First-principles data

Formula, Space group, Case, Method, Remark, Result, expt.
MgLaY, I4mm, +2.25% shear strain between [110] and [001], DFT (LDA), -, DOS near EF (about ±0.4 eV) 1.184 states/eV per atom, -
SnPt₂S₂Se₄, C2, -, optB86b-vdW, doubtful, electron effective mass 0.68 mₑ, -
MgCdSeS, Pmm2, -1.5% equibiaxial strain in (001), DFT-HSE06, -, a 3.807 Å; b 5.368 Å; lattice parameter c 7.838 Å; ρ 5.136 g/cm³; avg. NN distance rNN 2.671 Å; minimum first-shell distance around Se 2.662 Å, -
GaAl2N3, P4/nmm, "+2.4% biaxial strain in the (110) plane, other dimensions held", PET-OMat-S+D3(BJ) (machine-learned potential), -, "strain energy per atom 15.65 meV atom⁻¹; average in-plane normal stress (+ tensile, − compressive) 11.33 GPa", -
wurtzite indium arsenide, -, +2% strain applied along the [112̄0] axis, GFN1-xTB (tight binding), -, average volume per atom 28.3 A^3/atom, unstrained InAs (F-43m): volume = 27.79 Å³/atom (diffraction)
CaMgYWO6, Cm, -, TM, -, average volume per atom 12.6 A^3/atom, -
Ti3AlN2, P63/mmc, -, DFT-PBEsol, -, elastic constant C33 340.2 GPa; elastic constant C44 145.3 GPa; Poisson's ratio (Voigt–Reuss–Hill average) 0.213; longitudinal sound speed in the polycrystalline material 8.855 km/s; transverse wave speed cT in a polycrystalline solid 5.346 km/s; elastic-constant Debye temperature TD 775.9 K, -
La2Y2Ge2O, I4/mmm, on the lattice of La2Y2Sn2O, DFT-PBEsol, doubtful, basal-plane resistivity due to electron-phonon scattering at room temperature 185.6 μΩ·cm; phonon-induced electrical resistivity in the c direction at room temperature 272.3 μΩ·cm; λe-ph 0.870; mean free path of electrons at room temperature 1.303 nm, -
LaO₂, I4/mmm, -, DFT-HSE06, -, DOS near EF (about ±0.2 eV) 0.317 states/eV per atom; mean carrier speed at the Fermi energy 6.743 10⁵ m/s, -
Cd₂HgZnS₄, P3m1, -, DFT-PBEsol, without LO-TO splitting, highest Γ-point phonon frequency 322 1/cm, -
CuBaF₃, Pm3̄m, -, DFT-PBEsol, -, DOS near EF (about ±0.2 eV) 0.234 states/eV per atom; Voigt–Reuss–Hill shear modulus 4.80 GPa; VRH-averaged elastic modulus E 14.12 GPa; elastic constant C11 103.8 GPa; elastic constant C12 64.82 GPa; elastic constant C44 0.81 GPa, -
GaAl₄N₅, R3m, at 8 GPa, WC, -, theoretical band-gap energy 2.79 eV, -
Cu2ZnTiS4, I-42m, -, AM05, -, electron effective mass 1.06 mₑ, -
RhNiAl₂, P4/mmm, -, SevenNet-l3i5 (machine-learned potential), -, heat of formation -0.87 eV/atom, -
ilmenite-type zinc metatitanate, R3̄, -, DFT-PBEsol, -, lowest Γ-point phonon frequency excluding acoustic modes (imaginary reported as negative) 135.2 1/cm; mean clamped-ion dielectric constant 5.903; long-wavelength index of refraction (isotropic average) 2.430; optical birefringence (extraordinary minus ordinary) -0.237, -
Mg₅ScPd₃Zn₃, Imm2, -, DFT-HSE06, doubtful: it includes the strain energy of another functional's geometry, heat of formation -0.51 eV/atom, -